formula  space group  system  theory  calculated band gap [eV]  measured
TlSnF3  R-3  -  r²SCAN0  4.82  -
In3GaNP2As  Pm  -  GGA-PBEsol  0.00  -
VRuCoSi3  R3m  at 3 GPa  r²SCAN  0.00  -
Li2AlGaI8  C2  uniaxial [001] strain of +0.75%  HSE06  3.81  -
TeOF2  P1  -  HSE06+D3(BJ)  4.74  -
Cu2ZnSnS4  I-42m  +0.75% uniaxial strain along [100]  r²SCAN  0.32  -
KSbS2  C2/c  +1.5% uniaxial strain along [010], other dimensions held  B1WC  2.44  unstrained KSbS2 (C2/c): band gap 1.67 eV (polycrystal, 300 K, database entry flagged as not calculated)
TeSe2  C2  at 8 GPa  LDA  0.00  -
Ca2Cu2In  Immm  -  HSE06  0.00  -
AlBN2  Pm  -1.5% biaxial strain in the (100) plane  HSEsol  2.54  -
Hf2PtS5Se  P3m1  uniaxial [1-100] strain of +2%  rVV10  0.58  -
Ga2AlP3  I-4m2  at 3 GPa  HSE06  2.23  -
MgCu2In2S5  Cm  +1.5% biaxial strain parallel to (010)  HSE06  1.21  -
Mo2SSe3  C2/m  -  r²SCAN+D3(BJ)  0.92  -
SrZn2O3  Cmmm  -  HSE12s  2.04  -
MoW2Ru9  P-3m1  -  SCAN  0.00  -
ZnRh2  Fd-3m  lattice fixed to that of MgRh2  vdW-DF-cx  0.00  -
MnFe2Ni3  P2/m  -  LDA  0.00  -
silver aluminum diselenide  P-4m2  (001) in-plane biaxial strain of +1.5%, no out-of-plane cell relaxation  r²SCAN+SOC  1.13  unstrained AgAlSe2 (I-42d): band gap 2.55 eV
ferroelectric LN  -  (11-20) in-plane biaxial strain of +1%, no out-of-plane cell relaxation  GW (G₀W₀@HSE06)  5.70  unstrained LiNbO3 (trigonal, R3c): band gap 4.2 eV (single crystal)
Ag2CuIn  F-43m  -  WC  0.00  -
Ti3ZnCo2  P4/mmm  -  PBEsol+DMFT  0.00  -
CdZn4O5  R3m  +3% biaxial strain in the (0001) plane, other dimensions held  DD-r²SCANH  2.21  -
Tl2GeSeTe  P21/m  -  SCAN+rVV10  0.58  -
AgHg2AlSe3S  Cm  -  HSE06  1.10  -
MnPb2  I4/mcm  lattice fixed to that of MnSn2  HSE06  0.00  -
In2S2Te  I41md  -  HSE06  2.45  -
NaNCO  R3m  -  HSE06@PBE  5.95  -
2H delafossite copper(I) aluminate  -  -  LDA  1.97  -
InGa4N5  I-4  -  HSE06  2.35  In0.20Ga0.80N (alloy, P63mc): band gap 2.4 eV (film, 298 K, n-type, corrected for Fermi energy using interpolated electron mass, resonant Raman scattering)
Mg3CdO4  C2/m  lattice fixed to that of Mg3ZnO4  DD-r²SCANH  6.16  -
B8 barium monoxide  -  -  HSE06  3.84  BaO (rocksalt, Fm-3m): band gap 4.0 eV